Computed values

Crystal; Symmetry; System; Method; Remark; Calculated widest gap near the Fermi level [eV]; Calculated gap between filled and empty levels [eV]; measured
Br6CdV2; -; neutral antisite vanadium on the bromine sublattice (next to 3 V) in a sheet, cell size N_atoms = 27; DFT-LDA; "not the ground state; doubtful"; 0.550; 0.550; -
ordered In0.4Ga0.6N; Imm2, #44; neutral antisite gallium on the indium sublattice (Ga_In), cell size N_atoms = 30; HSE; -; 1.728; 1.728; In0.4Ga0.6N (alloy, P63mc): band gap 2.05 eV (film, optical transmission)